At the PBE level, RbMoN2 (R-3m) shows a theoretical density of 6.23 g cm⁻³, an E_hull (compound itself excluded from the hull) of 381 meV/atom, a crystal binding energy relative to isolated atoms of 4.45 eV per atom and a DOS at the Fermi level of 0.55 per eV per atom.
According to r2SCAN+rVV10, Cu2Cr5Se8 (Pm) has a ΔHf of -0.68 eV per atom.
At the r2SCAN level, Li2ReO3 (C2/m) shows a ΔHf of -1.95 eV per atom.
According to r2SCAN, Na5Li(O2)3 (P-62m) has a bulk modulus of 53 GPa, a G of 28 GPa and a modulus of elasticity of 71 GPa.
At the r2SCAN level, Tl(PF6)Kr2 (Fm-3m) shows a magnetic moment per atom of 0.00 Bohr magnetons per atom.
According to r2SCAN, elpasolite Rb2NaYF6 (Fm-3m) has a ΔHf of -3.60 eV per atom.
At the r2SCAN level, NaCo2CrS4 (P3m1) shows a ΔHf of -0.87 eV per atom.
At the r2SCAN level, CaTiN2 (P4/nmm) shows a magnetic moment per atom of 0.00 Bohr magnetons per atom.
At the r2SCAN level, V2O3 (vanadium sesquioxide) (Ibca) shows a cell volume per atom of 10.3 Å³/atom. Measurements on V2O3 (R-3c) find a volume of 9.86 Å³/atom (diffraction).
At the PBE level, Pt2B (P63/mmc) shows a theoretical density of 17.07 g cm⁻³, an E_hull (compound itself excluded from the hull) of 73 meV/atom, a crystal binding energy relative to isolated atoms of 5.96 eV per atom and a DOS at the Fermi level of 0.65 per eV per atom.
At the vdW-DF3-opt2 level, GeSbAsTe (Pm) shows a theoretical density of 6.04 g cm⁻³ and a DOS at the Fermi level of 0.08 per eV per atom.
According to PBE, Ti3InO (Pm-3m) has a ΔHf of -1.11 eV per atom.
At the HSE06 level, CuAu-ordered copper indium sulfide (P-4m2) shows a ΔHf of -0.64 eV per atom. When CuInS2 (I-42d) is measured, the formation enthalpy is -221.7 kJ/mol, or -0.5744 eV/atom.
According to PBE, KCrS2 (R-3m) has a computed min. direct gap of 1.29 eV.
At the DD-r2SCANH with spin-orbit coupling level, Tl2PtF6 (Fm-3m) shows a computed energy gap of 5.93 eV.
At the r2SCAN level, PdSn (P63/mmc) shows a theoretical density of 9.29 g cm⁻³, an E_hull (compound itself excluded from the hull) of 18 meV/atom, a crystal binding energy relative to isolated atoms of 4.17 eV per atom and a DOS at the Fermi level of 0.45 per eV per atom.